Computed values

A15 Ta3Au [Pm-3n, cubic] was studied in r2SCAN+rVV10, where its average volume per atom equals 17.5 A^3/atom. Measurements on it find a volume of 17.78 Å³/atom (diffraction).

Bi3SbS6 [P21/m] was studied in G0W0@r2SCAN (with r2SCAN's spin-orbit coupling added), where its calculated G0W0+SOC direct band gap equals 1.40 eV and its calculated energy difference between the lowest direct and fundamental quasiparticle gaps (G₀W₀ including spin–orbit coupling) equals 0.10 eV.

beta-silicon carbide was studied in DFT (r2SCAN), where its static dielectric constant ε_0 equals 9.8. In the lab, SiC (F-43m) shows a static permittivity of 9.7 (3C, 300 K).

Within r2SCAN+rVV10, BaMgNi [P2_1/m, monoclinic] is found to have a formation energy per atom of -0.04 eV per atom.

An oxygen vacancy (V_O) in KLiO [Cmce, orthorhombic] was studied in the study of a defect (r2SCAN, against HSE06's band edges), where its formation energy of V_O at midgap in the O-poor limit equals 1.52 eV.

Ti10Ga3Sb3 [P-62m, hexagonal] was studied in r2SCAN+rVV10, where its relative area of the {0001} form in the equilibrium morphology equals 4 %.

BaCr2O4 [Pmmn] was studied in r2SCAN+U, where its bulk modulus K equals 129 GPa.

Within DFT (r2SCAN), Pt8H [F-43m, cubic] (no spin) is found to have a theoretical density of 20.50 g/cm3, an E_coh of 5.24 eV per atom and a DOS at E_F of 1.504 per eV per atom.

Ca3Pt4Al7 [I4/mmm, tetragonal] was studied in DFT (r2SCAN), where its formation energy per atom equals -0.76 eV per atom.

Within hybrid DFT (HSE06), Zn2MnTa2O8 [C2/c, monoclinic] is found to have a calculated bandgap energy of 4.07 eV.

NdCoSi2 [Cmcm] was studied in DFT (r2SCAN), where its formation energy per atom equals -0.71 eV per atom.

Sr3Ta4O12F2 [R-3m, rhombohedral] was studied in DFT (r2SCAN), where its formation energy per atom equals -3.41 eV per atom.